Computed values

compound  space group  case  theory  remark  result  lab value
hexagonal SrPtCu₄  P-6m2, No. 187  -  GAM  -  mean atomic volume 17.8 Å^3/atom  -
orthorhombic CrAs₂  Pnn2, No. 34  external pressure of 5 GPa  GGA-PBEsol  -  magnetization M 0.00 μ_B/atom  -
TlGaF6  R-3  -1.5% biaxial strain in the (0001) plane  optB88-vdW  doubtful  orientationally averaged effective hole mass (harmonic average) 3.089 m0  -
dolomite-type MgCdC₂O₆  R-3, No. 148  -1.5% axial strain in the [11-20] direction  MACE-MPA-0 (machine-learned potential)  -  mean atomic volume 10.7 Å^3/atom  unstrained MgCdC2O6 (R-3): volume = 10.30 Å³/atom (diffraction)
orthorhombic ZnCrO₂  Cmmm, No. 65  -  PBEsol+DMFT  -  calculated band-gap energy 1.25 eV  -
triclinic C₂₂H₃₂O₄  P-1, No. 2  -  SCAN+rVV10  doubtful: it includes the strain energy of another functional's geometry  formation energy -0.20 eV per atom  -
hexagonal CaHgPH  P6₃mc, No. 186  -  MACE-MPA-0 (machine-learned potential)  -  elastic constant C44 31.72 GPa; Hill-averaged Poisson ratio 0.271; longitudinal wave velocity of the polycrystalline aggregate 3.953 km s⁻¹; v_t (polycrystal) 2.214 km s⁻¹; elastic-constant Debye temperature T_D 272.8 K  -
TbPtSb  F-43m  -  PBEsol+U+SOC  -  largest single-site spin moment (m_max) 5.874 μB; maximum absolute local orbital moment 1.421 μB  -